{"formula": "Al5Ge3", "sg": "P1", "xc": "HISS+SOC", "remark": "doubtful: it relaxed to a cell whose proportions differ from the given one's by over 8%", "calculated E_gap [eV]": 0.00}
{"formula": "sphalerite-type CdTe", "xc": "HSE06", "calculated E_gap [eV]": 1.53, "experiment": "band gap = 1.4 eV (p-type electrode)"}
{"formula": "NbTi2AlB", "sg": "P4/mmm", "case": "on the lattice of HfTi2AlB", "xc": "HSE06", "calculated E_gap [eV]": 0.00}
{"formula": "ZnSnP2", "sg": "P-4m2", "case": "+1.6% biaxial strain in the (001) plane", "xc": "HSE06", "calculated E_gap [eV]": 1.23, "experiment": "unstrained ZnSnP2 (chalcopyrite, I-42d): band gap = 1.45 eV"}
{"formula": "SrNbNO2", "sg": "I4cm", "xc": "HISS", "calculated E_gap [eV]": 3.50, "experiment": "SrNbNO2 (perovskite, I4/mcm): band gap = 1.8 eV (powder, UV-vis diffuse reflectance spectroscopy)"}
{"formula": "HgGePAs", "sg": "I2_12_12_1", "xc": "M06-SX", "calculated E_gap [eV]": 0.37}
{"formula": "Ga6BAs7", "sg": "R3m", "xc": "HSE06", "calculated E_gap [eV]": 0.60}
{"formula": "ordered In0.25Al0.5Ga0.25As0.5Sb0.5", "sg": "Pm", "xc": "GW (G0W0 from r²SCAN)", "calculated E_gap [eV]": 0.87}
{"formula": "chalcostibite CuSbS2", "sg": "Pnma", "case": "-2.4% uniaxial strain along [010]", "xc": "RS-DDH", "calculated E_gap [eV]": 1.54, "experiment": "unstrained CuSbS2 (Pnma): band gap = 1.5 eV (approximate)"}
{"formula": "InGa4Sb5", "sg": "R3m", "case": "-1.2% biaxial strain in the (0001) plane", "xc": "LDA", "calculated E_gap [eV]": 0.00}
{"formula": "Bi3Au4AgBa2", "sg": "P-4m2", "xc": "HSE06", "calculated E_gap [eV]": 0.00}
{"formula": "Rb2PtSe2", "sg": "Immm", "xc": "PBEsol", "calculated E_gap [eV]": 0.92}
{"formula": "Ba4PbTe5", "sg": "I4/mmm", "xc": "DD-RSH-CAM", "calculated E_gap [eV]": 2.07}
{"formula": "AlNi2Co", "sg": "R-3m", "case": "on the lattice of CoNi2Cu", "xc": "HSE06", "calculated E_gap [eV]": 0.00}
{"formula": "Co2FePd5", "sg": "I4/mmm", "xc": "HSEsol", "calculated E_gap [eV]": 0.00}
{"formula": "AlTiMg2", "sg": "P4/mmm", "xc": "PBEsol", "calculated E_gap [eV]": 0.00}
{"formula": "ZnKSb", "sg": "P4/nmm", "xc": "HSE06", "calculated E_gap [eV]": 0.00}
{"formula": "Al2InNP2", "sg": "Imm2", "case": "+3% biaxial strain in the (001) plane, other dimensions held", "xc": "HSE06", "calculated E_gap [eV]": 1.56}
{"formula": "Zn3Cd4Te7", "sg": "R3m", "xc": "SCAN+rVV10", "calculated E_gap [eV]": 0.94}
{"formula": "NbRhO4", "sg": "Cmmm", "xc": "HSE06", "remark": "doubtful", "calculated E_gap [eV]": 0.92}
{"formula": "Zn2SiO4", "sg": "I-42m", "xc": "r²SCAN", "calculated E_gap [eV]": 3.27, "experiment": "Zn2SiO4 (willemite, R-3): band gap = 5.4 eV"}
{"formula": "TiVGe", "sg": "I4/mmm", "case": "-0.5% uniaxial strain along [100]", "xc": "HSEsol", "calculated E_gap [eV]": 0.00}
{"formula": "Sc2MgO4", "sg": "R3m", "case": "on the lattice of MgGa2O4", "xc": "DD-RSH-CAM", "calculated E_gap [eV]": 7.93}
{"formula": "In4Pd4BiSb3", "sg": "P-43m", "xc": "HSE06", "calculated E_gap [eV]": 0.00}
{"formula": "Mo2V3TiC3", "sg": "P3m1", "xc": "PBEsol", "calculated E_gap [eV]": 0.00}
{"formula": "HfSSe", "sg": "P3m1", "case": "-3% biaxial strain in the (0001) plane", "xc": "HSE06+D3(BJ)", "calculated E_gap [eV]": 0.89}
{"formula": "MgSnS2", "sg": "P63mc", "xc": "HSE06", "calculated E_gap [eV]": 1.66}
{"formula": "Ba2Au2AsP", "sg": "Amm2", "xc": "HISS", "calculated E_gap [eV]": 0.00}
{"formula": "ordered Cd0.5Zn0.5S0.75Se0.25", "sg": "Cmm2", "case": "+3.6% uniaxial strain along [010], other dimensions held", "xc": "HSE06", "calculated E_gap [eV]": 2.08}
{"formula": "MoAgNi2", "sg": "I-4m2", "xc": "WC", "calculated E_gap [eV]": 0.00}
{"formula": "ThCa2Te2S2", "sg": "Cmmm", "xc": "M05", "calculated E_gap [eV]": 2.21}
{"formula": "MgTaCu2", "sg": "Pmmm", "xc": "r²SCAN", "calculated E_gap [eV]": 0.00}